DFT results

Within r2SCAN, from the Fermi surface, the Sr-Cu-Al compound SrCu2Al3 (space group Cmcm, #63) is found to have a mean plasma energy ħω_p of 3.15 eV.
Within r2SCAN, from the Fermi surface, the Hf-Ir-Al compound Hf2IrAl8 (space group P4/mmm, #123) is found to have a mean plasma energy ħω_p of 4.89 eV.
NiSi (space group Pmmn) was studied in r2SCAN, from the Fermi surface, where its mean plasma energy ħω_p equals 5.04 eV. When NiSi (Pnma) is measured, the plasma energy is 3.8 eV (Drude fit to optical constants).
the lanthanum iridium silicide LaIrSi3 (space group I4mm, #107) was studied in r2SCAN, from the Fermi surface, where its mean plasma energy ħω_p equals 4.02 eV.
the Sr-Cu-Al compound SrCu3Al5 (space group Pnma, #62) was studied in r2SCAN, from the Fermi surface, where its mean plasma energy ħω_p equals 4.01 eV.
the Pu-Cu-Al compound PuCu5Al7 (space group Imm2, #44) was studied in r2SCAN, from the Fermi surface, where its mean plasma energy ħω_p equals 3.19 eV.
Within r2SCAN+rVV10, from the Fermi surface, ZrRh2Cu (space group P4/mmm) is found to have a mean plasma energy ħω_p of 4.35 eV.
the lithium nickel germanide LiNi5Ge3 (space group P6_3/mcm, #193) was studied in r2SCAN, from the Fermi surface, where its mean plasma energy ħω_p equals 4.42 eV.
Within r2SCAN, from the Fermi surface, Ta2W5 (space group R-3m) is found to have a mean plasma energy ħω_p of 6.11 eV.
the scandium cobalt silicide ScCoSi (space group Pnma, #62) was studied in r2SCAN, from the Fermi surface, where its mean plasma energy ħω_p equals 1.32 eV.
the Mg-Ni-Al compound MgNiAl4 (space group Pmma, #51) was studied in r2SCAN, from the Fermi surface, where its mean plasma energy ħω_p equals 5.05 eV.
Within r2SCAN, from the Fermi surface, the Th-Mn-Al compound ThMn4Al8 (space group I4/mmm, #139) is found to have a mean plasma energy ħω_p of 2.40 eV.
Within r2SCAN, from the Fermi surface, AuBe5-type ZrNi5 (space group F-43m, #216) is found to have a mean plasma energy ħω_p of 2.67 eV.
Within r2SCAN, from the Fermi surface, La2MgNi9 (space group R3m) is found to have a mean plasma energy ħω_p of 2.18 eV.
the Sc-Rh-Ga compound Sc2Rh3Ga (space group R-3m, #166) was studied in r2SCAN, from the Fermi surface, where its mean plasma energy ħω_p equals 3.99 eV.
Within r2SCAN, from the Fermi surface, the V-Ni-Zn compound VNi4Zn3 (space group P4/mmm, #123) is found to have a mean plasma energy ħω_p of 4.94 eV.
Within r2SCAN, from the Fermi surface, the iron cobalt silicide FeCoSi (space group Pnma, #62) is found to have a mean plasma energy ħω_p of 4.79 eV.
the Nb-Rh compound NbRh7 (space group Fm-3m, #225) was studied in r2SCAN, from the Fermi surface, where its mean plasma energy ħω_p equals 6.53 eV.
the Hf-Co-Al compound Hf2CoAl8 (space group P4/mmm, #123) was studied in r2SCAN, from the Fermi surface, where its mean plasma energy ħω_p equals 4.46 eV.
the Fe-Ir compound FeIr4 (space group I4/m, #87) was studied in r2SCAN, from the Fermi surface, where its mean plasma energy ħω_p equals 3.68 eV.
Within r2SCAN, from the Fermi surface, the rhodium germanide Rh5Ge3 (space group Pbam, #55) is found to have a mean plasma energy ħω_p of 2.52 eV.
the Sc-Rh-Sn compound Sc2Rh5Sn (space group Pbam, #55) was studied in r2SCAN, from the Fermi surface, where its mean plasma energy ħω_p equals 2.96 eV.
the La-Pt-Cu compound La4PtCu3 (space group Pm, #6) was studied in r2SCAN, from the Fermi surface, where its mean plasma energy ħω_p equals 2.87 eV.
the barium aluminum silicide Ba2Al7Si (space group P4mm, #99) was studied in r2SCAN, from the Fermi surface, where its mean plasma energy ħω_p equals 3.84 eV.